We ran GGA-PBEsol on La<sub>6</sub>Zn<sub>4</sub>AlIn in I4/mmm (remark: without LO-TO splitting) and found that its highest optical phonon frequency at Γ is 195 cm-1.

We ran r²SCAN on NaLiIn<sub>2</sub>Se<sub>4</sub> in I-4 and found that its lowest optical phonon frequency at Γ (imaginary shown as negative) is 57.09 cm-1, its mean clamped-ion dielectric constant is 5.028, its isotropically averaged refractive index n(λ → ∞) is 2.242 and its birefringence Δn (n<sub>e</sub> − n<sub>o</sub>) is 0.078.

We ran r²SCAN on In<sub>2</sub>ZnHfN<sub>4</sub> in Pm (remark: doubtful: two programs disagree under PBEsol) and found that its formation energy is -0.6 eV atom⁻¹.

We ran r2SCAN+D3(BJ) on HfPtSe3Te in P3m1 (+0.75% biaxial strain in the (0001) plane) and found that its strain perpendicular to the (0001) plane is -0.691 %.

When Ti<sub>3</sub>MoSi<sub>2</sub> in Fmm2 (under uniaxial strain of +2% in the [010] direction) is calculated with r²SCAN, the lowest optical phonon frequency at Γ (imaginary shown as negative) is 165.0 cm-1.

We ran GFN1-xTB (tight binding) on Zr<sub>2</sub>Se in P6<sub>3</sub>/mmc ((11-20) plane strained biaxially by +1%) (remark: doubtful: it relaxed to a cell whose proportions differ from the given one's by over 8%) and found that its volume is 27 Å3/atom. As measured, unstrained Zr2Se (Pnnm) has a volume of 19.91 Å³/atom (diffraction).

When Ta<sub>2</sub>W<sub>2</sub>Ti in I4mm is calculated with EAM (force field), the bulk modulus is 207 GPa.

When Y3Sc2InN6 in C2/m is calculated with GGA-PBEsol, the computed band gap E<sub>g</sub> is 0.6 eV.

When ZnAlGaO4 in Imma is calculated with PBEsol+U (remark: doubtful: it includes the strain energy of another functional's geometry), the enthalpy of mixing ΔH<sub>mix</sub> from the Fd-3m end members ZnGa<sub>2</sub>O<sub>4</sub> and ZnAl<sub>2</sub>O<sub>4</sub> is 7.279 meV/atom.

When Nb<sub>2</sub>C in P-31m (using the W<sub>2</sub>C cell parameters) is calculated with r²SCAN, the average nearest-neighbour interatomic distance is 2.109 Å and the ⟨d<sub>NN</sub>⟩ (Nb site, 3-fold coordination) is 2.111 Å.

We ran r2SCANh+SOC on double perovskite Ba<sub>2</sub>ScSbO<sub>6</sub> ((001) plane strained biaxially by +2.25%) and found that its computed band gap E<sub>g</sub> is 4.8 eV. Experiment gives unstrained Ba2ScSbO6 (Fm-3m) a band gap of 4.2 eV (powder, diffuse reflectance).

When rock salt CaTe is calculated with B1WC, the computed band gap E<sub>g</sub> is 2.4 eV. When it is measured, the optical gap is 4.1 eV.

When CuGaSiSe<sub>4</sub> in I-4 is calculated with DD-r2SCANH, the computed E<sub>g</sub>^dir is 2.779 eV.

We ran r²SCAN on ScRhPdCd in F-43m (using the ScRhNiCd cell parameters) and found that its density of states within about 0.2 eV of the Fermi energy is 0.509 states/eV per atom and its average electron speed at the Fermi level is 4.001 10⁵ m/s.

When NiCuIn<sub>4</sub> in P4/mmm (using the NiAgIn<sub>4</sub> cell parameters) is calculated with HSE12s+SOC, the density of states within about 0.2 eV of the Fermi energy is 0.320 states/eV per atom.

We ran HISS on HfZr<sub>2</sub>Se<sub>6</sub> in P-31m and found that its computed band gap E<sub>g</sub> is 1.3 eV.

We ran r2SCAN-L on Ag4CuGaAs in P4/mmm and found that its volume is 18 Å3/atom.

We ran GGA-PBEsol on MnFe2Si in Fm-3m (+2.4% shear strain between [110] and [001]) and found that its net spin moment is 0.8 μB/atom. Experiment gives unstrained MnFe2Si (L2_1, Fm-3m) a saturation moment per atom of 0.6 μB (5 K, bulk, prepared at 900 C).

When RbMoSO<sub>6</sub> in P312 is calculated with PBEsol+DMFT, the largest lasting magnetic moment of any d shell in the paramagnetic regime is 0.850 μB and the instantaneous d-shell moment (maximum over sites) is 1.651 μB.

When SnGe<sub>4</sub> in R3m is calculated with AM05 (remark: doubtful: it includes the strain energy of another functional's geometry), the formation energy is 0.0 eV atom⁻¹.

We ran vdW-DF3-opt1 on Zr<sub>4</sub>Cr in R-3m and found that its volume is 20 Å3/atom.

When Cs2Mg2CuAgSe4 in C2/m is calculated with mBJ, the computed band gap E<sub>g</sub> is 2.7 eV.

We ran GGA-PBEsol on In<sub>5</sub>NP<sub>3</sub>As in Imm2 (under uniaxial strain of -3% in the [100] direction) (remark: without LO-TO splitting) and found that its highest optical phonon frequency at Γ is 412 cm-1.

When Hg<sub>4</sub>S<sub>2</sub>SeTe in Cm (using the Pb<sub>4</sub>S<sub>2</sub>SeTe cell parameters) is calculated with LDA, the density of states within about 0.2 eV of the Fermi energy is 0.149 states/eV per atom.